Simulation summary

When Ba1 Fe2 S3 (Cmcm) is calculated with PET-OMat-S (machine-learned potential), the cell volume per atom is 21.0 A^3/atom. Experiment gives it a volume of 21.70 Å³/atom (diffraction).

When SnSi4Ge5 (I-4m2) (-0.5% uniaxial strain along [110]) is calculated with PET-MAD-S 1.6 (machine-learned potential), the cell volume per atom is 22.7 A^3/atom.